Calculated properties

We ran rVV10 on a sheet of ZrPt4S5Se5 [Cm] (1 layer) and found that its calculated lowest direct bandgap is 0.920 eV. We ran PBEsol on the (010) face of monoclinic ordered Sn0.5Ge0.25Si0.25 [P2_1/m] (6.4 Å slab, dangling bonds saturated with H) and found that its calculated lowest direct bandgap is 1.380 eV. We ran r2SCAN+D3(BJ)-ATM on trigonal BaMg2P2O8 [P-3] and found that its calculated lowest direct bandgap is 5.514 eV. We ran HSE06 on monoclinic CaYO2Cl [C2/m] and found that its calculated lowest direct bandgap is 5.549 eV. We ran r2SCAN on the (010) face of orthorhombic Ba2TiS3Se [Immm] (7.3 Å thick) and found that its calculated lowest direct bandgap is 0.437 eV. We ran HISS on the (110) surface of Rb2PdF3Cl [Amm2] (3.5 Å film) and found that its calculated lowest direct bandgap is 5.399 eV. We ran HSE06+D3 on a nanosheet of rhombohedral Bi2Se2Te [R3m] (3 ML) and found that its calculated lowest direct bandgap is 0.422 eV. Experiment gives bulk Bi2Se2Te (alloy, R-3m) a band gap of 0.25 eV (ARPES at 10-80 K). When a nanosheet of hexagonal TiS2 [P6_3mc] (2 ML) is calculated with rVV10 (remark: doubtful: the gap is so narrow that the bands may be crossed or inverted), the calculated lowest direct bandgap is 0.409 eV. We ran r2SCAN on tetragonal Ga2SiSe [I-42d] and found that its calculated lowest direct bandgap is 1.489 eV. We ran PBEsol on the (100) face of tetragonal Cu3InSe4 [I-42m] (5.6 Å thick) and found that its calculated lowest direct bandgap is 0.586 eV. When the (001) face of monoclinic ScWN3 [P2_1/m] (15.0 Å thick) is calculated with HSE06, the calculated lowest direct bandgap is 2.910 eV. We ran HSE06 on a (311) film of Li2O (about 14 Å thick, with Cu for the outermost Li) and found that its calculated lowest direct bandgap is 3.451 eV. We ran HSEsol+SOC on the (100) surface of KHg2AlS4 [I222] (12.8 Å film) and found that its calculated lowest direct bandgap is 3.088 eV. When the (001) surface of CsTeSe3 [P21/c] (13.1 Å film) is calculated with HISS, the calculated lowest direct bandgap is 1.776 eV. We ran HSE06 on the (100) face of orthorhombic ordered Mg0.5Cd0.5Te [Pmn2_1] (11.4 Å thick) and found that its calculated lowest direct bandgap is 2.814 eV. When the (010) face of monoclinic Ba2ThAg2Se5 [C2/m] (6.5 Å thick) is calculated with HSE06, the calculated lowest direct bandgap is 1.786 eV. We ran r2SCAN on the (11-20) face of trigonal UBi2O6 [P-3m1] (7.7 Å thick) and found that its calculated lowest direct bandgap is 1.740 eV. When the (010) face of monoclinic CuHg2InSe4 [Cm] (4.2 Å thick) is calculated with PBEsol+D3, the calculated lowest direct bandgap is 1.420 eV. When a nanosheet of monoclinic ordered W0.4Mo0.6S2 [Cm] (number of layers: 1) is calculated with vdW-DF-cx, the calculated lowest direct bandgap is 1.742 eV. Experiment gives W0.4Mo0.6S2 (alloy, P63/mmc) an optical gap of 1.83 eV (film, 5.2 nm, A exciton peak in optical transmission). We ran sX-LDA on the (11-20) face of trigonal ordered Na0.5Li0.5BeAs [P-3m1] (7.6 Å thick) and found that its calculated lowest direct bandgap is 1.814 eV. When the (010) face of monoclinic Ga4NP2As [Cm] (5.6 Å thick) is calculated with r2SCAN, the calculated lowest direct bandgap is 0.883 eV. When monoclinic CaZnTeO5 [C2/c] is calculated with r2SCAN, the calculated lowest direct bandgap is 2.646 eV. We ran HSE06 on the (010) face of orthorhombic Ag2SiSe3 [Cmc2_1] (10.8 Å thick) and found that its calculated lowest direct bandgap is 2.215 eV. We ran HSE06 on the (100) surface of InGa2P3 [C2] (17.7 Å film) and found that its calculated lowest direct bandgap is 1.852 eV.